Calculated properties

HSE06 run on Ba2NiTeO6 (space group Fm-3m) finished: ω_max(Γ) in HSE06 without LO-TO splitting = 733 cm^-1, HSE06 integrated intensity of the strongest infrared band = 2734 km/mol per formula unit, volume-normalized sum of all IR mode intensities calculated with HSE06 = 53.84 km/mol per Å³, fraction of the total IR intensity in the strongest line (HSE06) = 38 % [experiment: Ba2NiTeO6 (R-3m): highest zone-centre phonon 752 cm⁻¹ (polycrystal, 300 K, Raman)]
HSE06 run on Cu3Nb2O8 (space group P-1) finished: ω_max(Γ) in HSE06 without LO-TO splitting = 830 cm^-1, HSE06-calculated scattering efficiency S of the strongest Raman band above 50 cm⁻¹ = 273.8 10⁻⁹ per cm and steradian, HSE06-calculated total Raman efficiency S_tot for shifts above 50 cm⁻¹ without LO lines = 1359.2 10⁻⁹ per cm and steradian, area of the most intense Raman band as a percentage of the total spectral area (HSE06) = 20 %, HSE06 Raman shift of the most intense line = 830 cm^-1 [experiment: highest zone-centre phonon 886 cm⁻¹ (powder, 295 K, Raman)]
HSE06 run on BaZn(CO3)F2 (space group P63/m) finished: ω_max(Γ) in HSE06 without LO-TO splitting = 1500 cm^-1, HSE06-calculated scattering efficiency S of the strongest Raman band above 50 cm⁻¹ = 54.8 10⁻⁹ per cm and steradian, HSE06-calculated total Raman efficiency S_tot for shifts above 50 cm⁻¹ without LO lines = 129.3 10⁻⁹ per cm and steradian, area of the most intense Raman band as a percentage of the total spectral area (HSE06) = 42 %, HSE06 Raman shift of the most intense line = 162 cm^-1
HSE06 run on Ca2Ni3O8 (space group C2/m) finished: ω_max(Γ) in HSE06 without LO-TO splitting = 702 cm^-1, HSE06-calculated scattering efficiency S of the strongest Raman band above 50 cm⁻¹ = 799.8 10⁻⁹ per cm and steradian, HSE06-calculated total Raman efficiency S_tot for shifts above 50 cm⁻¹ without LO lines = 2630.0 10⁻⁹ per cm and steradian, area of the most intense Raman band as a percentage of the total spectral area (HSE06) = 30 %, HSE06 Raman shift of the most intense line = 702 cm^-1
HSE06 run on Ag2MgGeS4 (space group I-4) finished: ω_max(Γ) in HSE06 without LO-TO splitting = 383 cm^-1, HSE06 integrated intensity of the strongest infrared band = 659 km/mol per formula unit, volume-normalized sum of all IR mode intensities calculated with HSE06 = 12.29 km/mol per Å³, fraction of the total IR intensity in the strongest line (HSE06) = 30 %
HSE06 run on marcasite-type ruthenium diphosphide (space group Pnnm) finished: ω_max(Γ) in HSE06 without LO-TO splitting = 523 cm^-1, HSE06 integrated intensity of the strongest infrared band = 1137 km/mol per formula unit, volume-normalized sum of all IR mode intensities calculated with HSE06 = 58.17 km/mol per Å³, fraction of the total IR intensity in the strongest line (HSE06) = 46 %, position of the strongest IR peak (HSE06) = 282 cm^-1
HSE06 run on orthorhombic copper germanate (remark: relaxed again to an a axis 10% longer than its try's) finished: ω_max(Γ) in HSE06 without LO-TO splitting = 896 cm^-1, HSE06 integrated intensity of the strongest infrared band = 640 km/mol per formula unit, volume-normalized sum of all IR mode intensities calculated with HSE06 = 36.90 km/mol per Å³, fraction of the total IR intensity in the strongest line (HSE06) = 26 % [experiment: highest zone-centre phonon 880 cm⁻¹ (orthorhombic, powder, 300 K, FT-Raman spectroscopy)]
HSE06+D3 run on potassium zirconate (space group Pnma) finished: ω_max(Γ) in HSE06 without LO-TO splitting = 765 cm^-1, fraction of the total IR intensity in the strongest line (HSE06) = 41 %, HSE06 integrated intensity of the strongest infrared band = 1365 km/mol per formula unit, volume-normalized sum of all IR mode intensities calculated with HSE06 = 32.94 km/mol per Å³, position of the strongest IR peak (HSE06) = 383 cm^-1
HSE06 run on zincblende boron phosphide finished: ω_max(Γ) in HSE06 without LO-TO splitting = 843 cm^-1, HSE06-calculated scattering efficiency S of the strongest Raman band above 50 cm⁻¹ = 2261.8 10⁻⁹ per cm and steradian, HSE06-calculated total Raman efficiency S_tot for shifts above 50 cm⁻¹ without LO lines = 2261.8 10⁻⁹ per cm and steradian, area of the most intense Raman band as a percentage of the total spectral area (HSE06) = 100 %, HSE06 Raman shift of the most intense line = 843 cm^-1 [experiment: highest zone-centre phonon 794 cm⁻¹ (zinc blende, 300 K, Raman scattering)]
HSE06 run on ZnO (space group F-43m) finished: ω_max(Γ) in HSE06 without LO-TO splitting = 388 cm^-1, HSE06 integrated intensity of the strongest infrared band = 1000 km/mol per formula unit, volume-normalized sum of all IR mode intensities calculated with HSE06 = 41.89 km/mol per Å³, fraction of the total IR intensity in the strongest line (HSE06) = 100 %, position of the strongest IR peak (HSE06) = 388 cm^-1 [experiment: ZnO (P63mc): highest zone-centre phonon 551.7 cm⁻¹ (single crystal, 10 K, inelastic neutron scattering)]
HSE06 run on BaSrCeO4 (space group Pmc21) finished: ω_max(Γ) in HSE06 without LO-TO splitting = 576 cm^-1, HSE06 integrated intensity of the strongest infrared band = 1060 km/mol per formula unit, volume-normalized sum of all IR mode intensities calculated with HSE06 = 46.80 km/mol per Å³, fraction of the total IR intensity in the strongest line (HSE06) = 19 %
HSE06 run on K3Bi2InS6 (space group C2/m) finished: ω_max(Γ) in HSE06 without LO-TO splitting = 267 cm^-1, HSE06 integrated intensity of the strongest infrared band = 1671 km/mol per formula unit, volume-normalized sum of all IR mode intensities calculated with HSE06 = 19.40 km/mol per Å³, fraction of the total IR intensity in the strongest line (HSE06) = 27 %, position of the strongest IR peak (HSE06) = 141 cm^-1